Formula & Space group & System & Theory & Remark & Result & experiment \\
\hline
thortveitite (scandium disilicate) & - & under biaxial strain of +2% in the (001) plane, other dimensions fixed & GGA-PBEsol & - & energy relative to the unstrained cell 9.552 meV/atom; mean in-plane stress, positive in tension 6.847 GPa & - \\
monoclinic In2GeSiO7 & Cm & biaxially strained by +1.6% in the (100) plane & GGA-PBEsol & - & longest distance from Ge to its first shell of neighbours 1.772 Å; strain normal to the (100) plane -1.789 % & - \\
breithauptite (nickel antimonide) & - & biaxially strained by +2% in the (0001) plane & GGA-PBEsol & - & volume 17.2 Å³/atom & unstrained NiSb (P63/mmc): volume 17.28 Å³/atom (diffraction) \\
hexagonal ordered W0.5Mo0.5S2 & P-6m2 & P = 4 GPa & GW (G0W0 from PBE) & - & computed band gap 1.00 eV & W0.5Mo0.5S2 (alloy, P63/mmc) at ambient pressure: band gap 1.4 eV (photoluminescence at ambient conditions) \\
hexagonal ordered Sn0.25Ge0.75 & P6_3mc & +3% strain along [0001], no Poisson relaxation & SCAN & - & density of states within about 0.2 eV of the Fermi level 0.060 states/eV per atom & - \\
cubic SmS (samarium monosulphide) & Fm-3m & uniaxially strained by +2% along [110] & SCAN & - & density of states within about 0.2 eV of the Fermi level 0.989 states/eV per atom; mean Fermi velocity 1.648 10⁵ m/s; spin polarisation near the Fermi level 83.39 %; largest spin moment on one atom 5.484 μB & - \\
triclinic CuFePt2F12 & P-1 & uniaxially strained by -1.5% along [100] & GGA-PBEsol & - & longest distance from Cu to its first shell of neighbours 2.036 Å; mean transverse strain 0.263 % & - \\
CdZn5As4 & P-42m & - & LDA & - & volume 20.4 Å³/atom & - \\
hexagonal Ta2VN3 & P-6 & biaxially strained by -0.75% in the (0001) plane & GGA-PBE & doubtful & density of states within about 0.2 eV of the Fermi level 0.192 states/eV per atom & - \\
rhombohedral ordered Ge0.5Si1.5C3 & R3m & - & LDA & doubtful: it includes the strain energy of another functional's geometry & formation energy 0.67 eV/atom & - \\
MoPt2-type VPt2 & Immm & +2.4% biaxial strain in the (100) plane & GGA-PBE & - & volume 15.3 Å³/atom & unstrained VPt2 (Immm): volume 14.39 Å³/atom (diffraction) \\
monoclinic VW4Ge3Si7 & Cm & under biaxial strain of -3.6% in the (100) plane, other dimensions fixed & GGA-PBEsol & - & computed band gap 0.00 eV & - \\